Computed values

At the PBE level, MnCrO₃ (No. 146) (remark: doubtful) shows a maximum local spin moment of 4.032 Bohr magnetons.
In the lab, CuAlCr4S8 (F-43m) shows an ordered moment of 2.2 μB (for Cr, 2 K, powder neutron diffraction). At the LDA level, CuAlCr4S8 (F-43m) shows a maximum local spin moment of 3.006 Bohr magnetons.
According to AM05+U, MnSe (manganese(II) selenide) (No. 166) ((0001) plane strained biaxially by +1.5%, remaining dimensions unchanged) has a maximum local spin moment of 4.487 Bohr magnetons.
When LiMnO2 (Pmmn) is measured, the ordered moment is 3.69 μB (for Mn, at 11 K, by neutron diffraction, on a powder). According to LAK, LiMnO₂ (lithium manganese(III) oxide) (No. 59) ((010) plane strained biaxially by +1.5%, remaining dimensions unchanged) has a maximum local spin moment of 3.635 Bohr magnetons.
Experiment gives unstrained CdCr2S4 (normal cubic spinel, Fd-3m) an ordered moment of 3 μB (single crystal, for Cr, 2 K, SQUID magnetometry). At the r²SCAN level, spinel CdCr2S4 (Fd-3m) (-0.5% biaxial strain in the (001) plane) shows a maximum local spin moment of 2.800 Bohr magnetons, an E_strained − E_unstrained of 0.306 meV per atom and a mean biaxial stress (tension positive) of -0.506 GPa.
According to r²SCAN+rVV10, Rb2MnTe2 (Ibam) (at 8 GPa) has a maximum local spin moment of 4.232 Bohr magnetons.
At the PBEsol level, Ti3VO8 (Cmmm) (+2.4% biaxial strain in the (001) plane) shows a maximum local spin moment of 0.812 Bohr magnetons, an E_strained − E_unstrained of 12.39 meV per atom and a mean biaxial stress (tension positive) of 8.232 GPa.
According to r²SCAN, Na₂NiO₂ (No. 164) has a maximum local spin moment of 1.237 Bohr magnetons.
At the r²SCAN level, FeZnO₂ (No. 12) (remark: not the ground state) shows a maximum local spin moment of 3.614 Bohr magnetons.
According to PBE+U, MnTlF₅ (No. 62) has a maximum local spin moment of 4.630 Bohr magnetons.
At the PBE+U level, Mg₄GdZn₂Al₆ (No. 71) shows a maximum local spin moment of 6.950 Bohr magnetons.
According to r²SCAN, CdMnTe₂ (No. 8) has a maximum local spin moment of 4.376 Bohr magnetons.
At the PBE+U level, Rb₂KMn₃F₉ (No. 194) shows a maximum local spin moment of 4.660 Bohr magnetons.
At the r²SCAN level, CsMnO₂ (No. 64) shows a maximum local spin moment of 3.730 Bohr magnetons.
Experiment gives FeO (Fm-3m) an ordered moment of 4.03 μB (for Fe, for the composition Fe₀.₉₉O, at 8 K, by neutron diffraction, on a powder). According to HSE06, B8 ferrous oxide (No. 194) (uniaxially strained by +4.5% along [112̄0]) (remark: doubtful: the cells may be in different spin or electronic states, so their differences needn't come from the stated change) has a maximum local spin moment of 3.431 Bohr magnetons.
At the r²SCAN level, ZnSbCoO₄ (No. 95) shows a maximum local spin moment of 2.590 Bohr magnetons.
At the SCAN level, BaFe₂SnO₆ (No. 146) shows a maximum local spin moment of 3.973 Bohr magnetons.
Experimentally, Fe2B (I4/mcm) has an ordered moment of 1.9 μB (tetragonal CuAl2-type, for Fe). At the LDA level, Fe₂B (diiron boride) (No. 140) shows a maximum local spin moment of 1.099 Bohr magnetons.
At the r²SCAN level, LuVMn₆O₁₂ (No. 12) shows a maximum local spin moment of 3.890 Bohr magnetons.
In experiments on unstrained BiFeO3 (rhombohedrally distorted perovskite, R3c), the ordered moment is 4.11 μB (single crystal, for Fe). According to PBE+U, rhombohedral BFO (biaxially strained by +0.75% in the (0001) plane) has a maximum local spin moment of 4.128 Bohr magnetons.
At the PBE+U level, AgTl₂CoF₆ (No. 12) shows a maximum local spin moment of 2.520 Bohr magnetons.
At the PBE level, LaCrO₂S (No. 123) (in the LaTiO₂S lattice) (remark: doubtful) shows a maximum local spin moment of 2.283 Bohr magnetons.
Experimentally, unstrained FeAs (orthorhombic MnP-type, Pnma) has an ordered moment of 0.5 μB (powder, for Fe, 12 K, neutron diffraction). At the LAK level, MnP-type iron arsenide (No. 62) (biaxially strained by +1.5% in the (100) plane) shows a maximum local spin moment of 2.010 Bohr magnetons.
At the r²SCAN level, Li₂Fe₃TaO₈ (No. 12) shows a maximum local spin moment of 4.110 Bohr magnetons.